{"compound": "NaKH₄N₂", "space_group": "Pm", "system": "at p = 3 GPa", "method": "LDA", "remark": "doubtful", "reciprocal of the direction-averaged inverse hole effective mass [m₀]": 1.048}
{"compound": "ordered ZnS₀.₅Se₀.₅", "space_group": "P3m1", "method": "PBEsol", "calculated min. direct gap [eV]": 1.477}
{"compound": "MnBi2Te4", "space_group": "R-3m", "system": "+1.5% uniaxial strain along [11-20]", "experiment": "unstrained MnBi2Te4 (R-3m): a = 4.334, c = 40.91 Å (diffraction)", "method": "PBE+D3(BJ)", "remark": "not the ground state", "unit-cell parameter c [angstrom]": 40.17, "mass density [g cm⁻³]": 7.601, "⟨d_NN⟩ [angstrom]": 2.967, "smallest first-neighbour distance of manganese [angstrom]": 2.877, "longest Mn–neighbour distance in the first coordination sphere [angstrom]": 2.903, "avg. transverse strain ε_T [%]": -0.492}
{"compound": "ordered In₀.₇₅Ga₀.₂₅Se", "space_group": "P3m1", "system": "(0001) biaxial strain, ε = -2%", "method": "PBE+D3(BJ)", "reciprocal of the direction-averaged inverse hole effective mass [m₀]": 0.205, "strain energy [meV per atom]": 6.170, "mean in-plane stress (negative in compression) [GPa]": -1.778}
{"compound": "beta-quartz SiO₂", "system": "(0001) biaxial strain, ε = -1%", "method": "PBEsol", "strain energy [meV per atom]": 1.376, "mean in-plane stress (negative in compression) [GPa]": -1.399}
{"compound": "CaGa2S4", "space_group": "Cccm", "system": "+1.5% uniaxial strain along [100]", "method": "PBEsol", "strain energy [meV per atom]": 1.735, "uniaxial normal stress (compression negative) [GPa]": 1.844}
{"compound": "wurtzite SiC", "experiment": "SiC (3C, F-43m): bulk modulus = 227 GPa (Raman)", "method": "PET-OMat-S (machine-learned potential)", "B_0 [GPa]": 209}
{"compound": "sodium copper rhenium oxide NaCuRe₂O₈", "space_group": "I4̄", "method": "PBEsol", "mean atomic volume [A^3/atom]": 14.6}
{"compound": "B2 W₀.₅Mo₀.₅", "space_group": "Pm3̄m", "system": "P4/mmm starting geometry", "method": "r²SCAN", "mean atomic volume [A^3/atom]": 15.7}
{"compound": "ilmenite TiCdO₃", "space_group": "R3̄", "system": "(0001) biaxial strain, ε = -2%", "method": "PBEsol", "strain along the (0001) plane normal [%]": 2.100}
{"compound": "ordered Sc₀.₇₅In₀.₂₅N", "space_group": "P4/mmm", "system": "uniaxial strain ε = -2% along [100]", "method": "PBEsol", "unit-cell parameter c [angstrom]": 9.140, "mass density [g cm⁻³]": 5.550, "⟨d_NN⟩ [angstrom]": 2.225, "smallest first-neighbour distance of nitrogen [angstrom]": 2.203, "longest N–neighbour distance in the first coordination sphere [angstrom]": 2.367, "avg. transverse strain ε_T [%]": 0.433}
{"compound": "Pd4Au3Ag2In3", "space_group": "P-3m1", "method": "r²SCAN", "mean atomic volume [A^3/atom]": 17.3}